Simulation summary

DFT-PBEsol predicts that MnFe in P4/mmm (remark: doubtful) has a heat of formation of 0.00 eV per atom.
DFT-PBE gives Cd₃F₂Br₄ in I4/mmm a calculated energy gap of 1.69 eV.
DFT-PBEsol predicts that Ti₃SiC₄ in P4̄3m (lattice fixed to that of Sn₃SiC₄) has a calculated lowest direct bandgap of 0.466 eV.
Measurements on Rh2S3 (orthorhombic, Pbcn) at ambient pressure find a band gap of 0.8 eV (thermal gap). DFT-r2SCAN gives rhodium sulfide (Rh₂S₃) in R3̄c (1.5 GPa) a calculated lowest direct bandgap of 0.801 eV.
RPBE predicts that tantalum sulfide (Ta₂S₅) in C2/m (remark: without LO-TO splitting) has a highest Γ-point phonon frequency of 490 cm⁻¹.
PET-OMat-S (machine-learned potential) predicts that gadolinium yttrium nitride (GdYN₂) in P6̄m2 (5 GPa) has a volume per atom of 17.0 Å3/atom.
DFT-PBE predicts that ordered NbW₀.₅Mo₁.₅ in Cmm2 (biaxially strained by -3% in the (001) plane, cell otherwise fixed) has a density of states N(E) averaged over approximately EF ± 0.2 eV of 0.516 states/eV per atom, a strain energy per atom of 55.23 meV/atom and a mean biaxial stress (tension positive) of -18.58 GPa.
DFT-PBEsol predicts that CuPt-ordered In₀.₅Al₀.₅P (biaxially strained by -3.6% in the (0001) plane, cell otherwise fixed) has a mean nearest-neighbour (NN) spacing of 2.358 Å, a min. Al–1NN distance of 2.317 Å and a longest center-to-vertex distance in the Al coordination polyhedron of 2.350 Å.
Experiment gives HgI (I4/mmm) a volume of 34.92 Å³/atom (150 K, diffraction). r2SCAN+D4 predicts that moschelite (HgI) in I4/mmm has a volume per atom of 36.3 Å3/atom.
DFT-PBEsol predicts that palladium nickel germanide (PdNi₃Ge₄) in Pm (10 GPa) has a calculated energy gap of 0.00 eV.
DFT-PBE gives ordered Cd₀.₆Zn₀.₄O in R3̄m (ε_[0001] = -1%, uniaxial) an average transverse strain of 0.329 %.
DFT-HSE06 gives SnSiO4 in Cmmm (+2.4% biaxial strain in the (001) plane) a calculated energy gap of 3.35 eV.